Simulation summary

We ran PW91 on ZrMoS4 (P-6m2, no. 187) (uniaxially strained by -0.8% along [0001]) (remark: doubtful) and found that its density of states within about 0.2 eV of the Fermi energy is 0.172 states/eV per atom.
When In3GaSe2S2 (P3m1, no. 156) is calculated with PET-MAD-S 1.6+D3(BJ) (machine-learned potential), the V/N is 26.5 Å³/atom.
We ran DFT (PBE) on Fe5CoNi4 (C2/m, no. 12) (+4.5% shear deformation between [010] and [001]) and found that its density of states within about 0.2 eV of the Fermi energy is 0.797 states/eV per atom, its degree of spin polarisation around EF is -55.45 %, its largest single-site spin moment (m_max) is 2.636 μB, its strain energy is 9.112 meV atom⁻¹ and its τ_shear is 5.686 GPa.
When MnIrGa2 (P4/mmm, no. 123) (uniaxially strained by -0.5% along [100]) is calculated with DFT (PBEsol), the magnetic moment is 0.57 μ_B/atom.
We ran PBE+D2 on w-AlN (uniaxially strained by -1% along [0001]) and found that its V/N is 10.5 Å³/atom. Experimentally, unstrained AlN (P63mc) has a volume of 10.43 Å³/atom (diffraction).
We ran PET-OMat-S (machine-learned potential) on GaSc2BBi4 (P3m1, no. 156) and found that its lowest zone-center optical phonon frequency (negative if imaginary) is -26.34 cm-1.
When TiS2 (P63/mmc, no. 194) is calculated with rVV10, the lattice parameter a is 3.374 angstrom, the length of lattice vector c is 11.96 angstrom, the mass density is 3.153 g cm⁻³, the ⟨dNN⟩ is 2.463 angstrom, the smallest first-neighbour distance of titanium is 2.463 angstrom and the longest Ti–X distance (X = first-shell neighbor) is 2.463 angstrom. Measurements on TiS2 (P-3m1) find a density of 3.22 g/cm³ (293 K).
We ran DFT (r2SCAN) on Pb2SnSe2Te (Immm, no. 71) and found that its V/N is 30.4 Å³/atom.
We ran DFT (LDA) on Pd3In4 (I4/mmm, no. 139) and found that its density of states within about 0.2 eV of the Fermi energy is 0.255 states/eV per atom.
When InBN2 (P3m1, no. 156) (under an applied pressure of 6 GPa) is calculated with DFT (PBE), the V/N is 10.3 Å³/atom.
When HfPtSe4 (C2/m) is calculated with r²SCAN+rVV10 (remark: doubtful), the density of states within about 0.2 eV of the Fermi energy is 0.071 states/eV per atom.
When α-quartz SiO2 (P3221) (+2.4% biaxial strain in the (0001) plane) is calculated with DFT (PBE), the electron effective mass is 0.51 m_e. Experimentally, SiO2 (amorphous) has an electron mass of 0.5 m_e (film, tunnelling effective mass, thermally grown thin oxide, Fowler-Nordheim tunnelling).
When BiNb2Ge2Sb (P4mm, no. 99) ((100) biaxial strain, ε = +0.8%) is calculated with DFT (LDA), the density of states within about 0.2 eV of the Fermi energy is 0.289 states/eV per atom.
We ran EAM (force field) on TiMo (Pm-3m, no. 221) and found that its total-energy difference E − E_Pmm2 is 57.15 meV atom⁻¹.
We ran DFT (r2SCAN) on Cr5Mn5Ni2O16 (Cm, no. 8) and found that its magnetic moment is 1.47 μ_B/atom.
We ran PBEsol+D3(BJ) on In2AlAs2Sb (P3m1) and found that its computed band gap is 0.00 eV.
We ran DFT (PBEsol) on InAlGa2O6 (Cm) and found that its formation energy from the elements is -2.15 eV per atom.
We ran PBEsol+D3(BJ)+SOC on ordered GaSb0.75As0.25 (Cm, no. 8) ((001)-plane biaxial strain: +2%, cell clamped out of plane) and found that its computed band gap is 0.00 eV. In experiments on unstrained GaSb0.75As0.25 (alloy, F-43m), the band gap is 0.68 eV (polycrystal, 300 K, optical).
When InGaAsSb (P3m1, no. 156) ((0001) biaxial strain, ε = +1%) is calculated with DFT (PBE), the lattice parameter a is 4.415 angstrom, the length of lattice vector c is 7.231 angstrom, the mass density is 5.187 g cm⁻³, the ⟨dNN⟩ is 2.668 angstrom, the smallest first-neighbour distance of antimony is 2.701 angstrom and the longest Sb–X distance (X = first-shell neighbor) is 2.792 angstrom.
When a sheet of CrOBr is calculated with DFT (PBEsol), the computed band gap is 0.42 eV.
When Ga2PBr (R3m) is calculated with PET-MAD-S 1.6 (machine-learned potential) (remark: doubtful: it includes the strain energy of another functional's geometry), the formation energy from the elements is -0.34 eV per atom.
When ordered Ga0.2Al0.8Sb (I-4, no. 82) is calculated with r²SCAN+D3(BJ), the computed band gap is 1.33 eV. In experiments on Ga0.2Al0.8Sb (alloy, F-43m), the band gap is 1.49 eV (300 K, cast ingot, p-type 8.6e17 to 2.8e18 cm-3, optical).
When Zn3SeTe2 (Cmc21) (+4.5% biaxial strain in the (001) plane, other dimensions held) is calculated with SevenNet-l3i5 (machine-learned potential), the strain energy is 34.45 meV atom⁻¹ and the average in-plane normal stress (+ tensile, − compressive) is 3.969 GPa.
We ran MACE-MPA-0 (machine-learned potential) on Ga2Al2GeO8 (C2/m, no. 12) (remark: without LO-TO splitting) and found that its highest-frequency Γ mode without LO–TO splitting is 812 cm-1.
We ran PBE+D3(BJ) on MoReS2Te2 (P-6m2, no. 187) (under an applied pressure of 3 GPa) and found that its ΔV/V0 is -4.921 %.
When Hf2ZrTiO8 (Pmm2, no. 25) is calculated with DFT (r2SCAN), the formation energy from the elements is -3.57 eV per atom.
When NaBiS2 (R-3m, no. 166) ((0001)-plane biaxial strain: +1.6%, cell clamped out of plane) is calculated with DFT (PBEsol), the hole conductivity effective mass (directional harmonic mean) is 0.788 m_e, the strain energy is 3.991 meV atom⁻¹ and the average in-plane normal stress (+ tensile, − compressive) is 1.792 GPa.
We ran DFT (r2SCAN) on B2NP (P3m1, no. 156) (uniaxially strained by +2% along [0001]) and found that its computed minimum direct energy gap is 1.010 eV.
We ran PBE+D3(BJ) on CuAlO2 (P4mm) (on the lattice of CuGaO2) and found that its ⟨dNN⟩ is 1.972 angstrom and its average distance from the Al site to its 4 nearest neighbors is 1.969 angstrom.
We ran DFT (PBEsol) on TaWCr2P4 (Amm2) and found that its density of states within about 0.2 eV of the Fermi energy is 0.444 states/eV per atom.
When GdRu2Ge2 (I4/mmm, no. 139) ((001) biaxial strain, ε = -0.5%) is calculated with DFT (PBEsol), the density of states within about 0.2 eV of the Fermi energy is 0.597 states/eV per atom, the degree of spin polarisation around EF is -7.28 %, the largest single-site spin moment (m_max) is 6.802 μB, the strain energy is 0.688 meV atom⁻¹ and the average in-plane normal stress (+ tensile, − compressive) is -1.008 GPa.
We ran DFT (PBEsol) on Sr3Ir2O7 (Ccce) (remark: doubtful) and found that its density of states within about 0.4 eV of the Fermi energy is 0.513 states/eV per atom.